According to r²SCAN, a (10$\bar{1}$0)-oriented surface of La$_2$Ni$_2$GeSi (P$\bar{6}$m2) (outermost layer a half-occupied layer of La, subsurface NiSi) has an E$_{vac}$ − E$_F$ of 2.04 eV.
At the r²SCAN level, Hf$_2$Ti$_2$C$_3$ (C2/m) shows a closest Ti–C contact distance of 2.12 angstrom and a closest Hf–C contact distance of 2.26 angstrom.
At the HSE06 level, germanium interstitial migration in diamond-cubic carbon (doubly positive) shows a three-dimensional migration energy of 5.05 eV.
At the HSE06 level, a (2 0 1)-oriented surface of Ba$_3$SrO$_4$ (Cmmm) (outermost layer Ba$_3$SrO$_4$, subsurface Ba$_3$SrO$_4$, from the bulk band edges) shows an electron affinity χ of 0.53 eV.
According to r²SCAN, a (0 1 0)-oriented surface of Y$_3$AlO$_6$ (Cmc2$_1$) (outermost layer 2 O, subsurface O, from the bulk band edges) has a VBM depth below vacuum of 7.21 eV.
According to HSE06, carbon on the oxygen site in monoclinic hafnium dioxide (remark: the host may rearrange around C_O(+6); C_O(+6) may not be converged) has a metastable trap level E$_t$ − E$_v$ (5+/6+) of 2.76 eV and a metastable trap depth E$_c$ − E$_t$ (5+/6+) of 2.93 eV.
At the r2SCAN with HSE06 band edges level, a magnesium vacancy in olivine-type Mg$_2$SiS$_4$ (site 4c at 0.23 0.25 0.49) (remark: further charges may be stable) shows a luminescence band width at room temperature for capture of an electron by the defect with charge -1 of 0.39 eV.
At the r²SCAN level, a (0 2 1)-oriented surface of Co$_6$Al$_5$Si (Cmmm) (outermost layer a half-occupied layer of Co, subsurface Al and Co and, on the other side, outermost layer a half-occupied layer of Co, subsurface Al, Co, Al and Co) shows a mean specific surface energy of 2.58 J m⁻² and a mean tensile surface stress averaged over in-plane directions of 2.3 N/m.
At the HSE06 level, a (1 1 1)-oriented surface of TiSn$_2$O$_4$ (P4$_2$/mbc) (outermost layer O, subsurface O (out of SnO), Sn (out of SnO) and Sn, from the bulk band edges) shows a VBM depth below vacuum of 5.23 eV.
At the r²SCAN level, silicon interstitial migration in garnet Y$_3$Al$_5$O$_{12}$ (net charge +4) shows a three-dimensional migration energy of 2.01 eV.
At the r²SCAN level, the (110) surface of scheelite-type BaMoO4 (I41/a) (ending in O over O) shows a position of filled surface states above the valence band edge of 0.47 eV and a mean in-plane tensile surface stress of 0.7 N/m.
According to r²SCAN, a (1 1 0)-oriented surface of lanthanum tantalate (C2/c) (outermost layer LaO, subsurface O) has an out-of-plane displacement of outer oxygen atoms (positive away from the slab centre) of 0.18 angstrom and an out-of-plane displacement of outer lanthanum atoms (positive away from the slab centre) of -0.26 angstrom.
According to r²SCAN, a (0 1 $\bar{1}$)-oriented surface of BaRh$_2$(P$_2$O$_7$)$_2$ (P$\bar{1}$) (outermost layer O (out of RhO), subsurface Rh (out of RhO) and O) has an unoccupied surface-state depth (E$_c$ − E$_{ss}$) of 1.32 eV and a mean in-plane tensile surface stress of 1.3 N/m.
According to r²SCAN, the (110) surface of ZnO2 (Pa-3) (ending in O over Zn2O2) has a specific surface energy of 1.47 J m⁻².
According to HSE06, a (1 2 1)-oriented surface of strontium stannate (Imma) (outermost layer 2 O, subsurface O, from the bulk band edges) has a VBM depth below vacuum of 7.58 eV. Experiment gives SrSnO3 (Pnma) an ionisation energy of 7.923 eV (film, 11 nm, in situ UPS).
According to r²SCAN, a (0 0 1)-oriented surface of SrGe$_2$B$_2$O$_8$ (Pnma) (outermost layer SrO$_3$, subsurface 2 B) has a position of filled surface states above the valence band edge of 0.59 eV and a mean in-plane tensile surface stress of -0.5 N/m.
According to r2SCAN+rVV10 with HSE06 band edges, a sodium-on-cesium antisite in CsNaTe (P4/nmm) has a trap level E$_t$ − E$_v$ (0/+) of 0.21 eV and a trap depth E$_c$ − E$_t$ (0/+) of 2.69 eV.
According to r²SCAN, a (1 0 0)-oriented surface of Y$_2$P$_4$O$_{13}$ (C222$_1$) (outermost layer a half-occupied layer of O, subsurface 2 O) has an out-of-plane displacement of outer oxygen atoms (positive away from the slab centre) of 0.35 angstrom.
According to r²SCAN, a (1 0 0)-oriented surface of LaMg$_4$Rh (Pmma) (outermost layer a half-occupied layer of Mg, subsurface Mg and LaMgRh) has an out-of-plane displacement of outer magnesium atoms (positive away from the slab centre) of -0.23 angstrom.
At the r²SCAN level, a (1 0 0)-oriented surface of Bi$_6$MgNb$_3$O$_{18}$ (P1) (outermost layer O, subsurface Bi, O and NbO$_2$ and, on the other side, outermost layer O, subsurface Bi) shows a mean specific surface energy of 0.82 J m⁻² and a mean tensile surface stress averaged over in-plane directions of -0.3 N/m.
According to HSE06, a gallium–hydrogen defect pair ($\mathrm{Ga_{Si}}$–$\mathrm{H_{i}}$) in zinc-blende SiGe (F$\bar{4}$3m) (an ordered alloy) has a complex binding energy (($\mathrm{Ga_{Si}}$–$\mathrm{H_{i}}$)$^{0}$ from $\mathrm{Ga_{Si}}^{-}$ + $\mathrm{H_{i}}^{+}$, energy cost of separating the pair) of 0.77 eV and a complex binding energy (($\mathrm{Ga_{Si}}$–$\mathrm{H_{i}}$)$^{2-}$ from $\mathrm{Ga_{Si}}^{-}$ + $\mathrm{H_{i}}^{-}$, energy cost of separating the pair) of -0.34 eV.
According to HSE06, the (111) surface of CaGa4O7 (C2/c) (ending in Ca over Ga, from the bulk band edges) has an electron affinity χ of 3.35 eV.
According to r²SCAN, hole self-trapping in DyPS4 (I41/acd) has an E$_{trap}$ of 0.19 eV, an energy level above the valence band maximum of 0.92 eV and a lattice deformation energy of 0.73 eV.
At the HSE06 level, MnFeTe$_2$ (P$\bar{4}$m2) shows a computed energy band gap of an isolated layer of 1.73 eV.
According to DD-RSH-CAM, a tellurium vacancy in hexagonal zinc telluride (P6$_3$mc) (remark: further charges may be stable) has a trap level E$_t$ − E$_v$ (0/2+) of 1.04 eV, a trap depth E$_c$ − E$_t$ (0/2+) of 1.80 eV, a trap level E$_t$ − E$_v$ (2−/0) of 1.79 eV and a trap depth E$_c$ − E$_t$ (2−/0) of 1.05 eV.
According to DD-RSH-CAM, interstitial O in PdGeO4 (C2/m) has a trap level E$_t$ − E$_v$ (0/+) of 1.64 eV, a trap depth E$_c$ − E$_t$ (0/+) of 2.44 eV, a trap level E$_t$ − E$_v$ (−/0) of 3.60 eV and a trap depth E$_c$ − E$_t$ (−/0) of 0.48 eV.
According to r²SCAN, the (110) surface of Mn5Ge2 (Ibam) (ending in Mn over Ge) has an out-of-plane displacement of outer manganese atoms (positive away from the slab centre) of -0.03 angstrom.
According to r2SCAN+rVV10, the (11-1) surface of Bi4Sb2S9 (C2/c) (ending in half a plane of Bi2S2 over S, from the bulk band edges) has a VBM depth below vacuum of 5.26 eV.
According to r2SCAN+U+rVV10, Mo$_3$SeBr$_7$ (P3m1) has a convex hull distance ΔE$_{hull}$ of 11 meV/atom and a density of 4.98 g/cc.
At the r2SCAN with HSE06 band edges level, silicon on the aluminum site in theta-aluminium oxide (site 4i at 0.09 0 0.3) (remark: further charges may be stable) shows an unpaired electron number in the q = +1 state of 0.00 and an unpaired electron number in the q = 0 state of 1.
At the HSE06 level, hydrogen in an interstitial position in Cd$_2$P$_6$O$_{17}$ (P2$_1$/c) (remark: By its imaginary polar vibration the perfect crystal would distort at 0 K, and these numbers are for the undistorted form) shows a trap level E$_t$ − E$_v$ (−/+) of 4.11 eV and a trap depth E$_c$ − E$_t$ (−/+) of 2.34 eV.
According to HSE06, a (10$\bar{1}$4)-oriented surface of barium nitride hydride (R$\bar{3}$m) (outermost layer Ba, subsurface NH, from the bulk band edges) has a VBM depth below vacuum of 2.70 eV.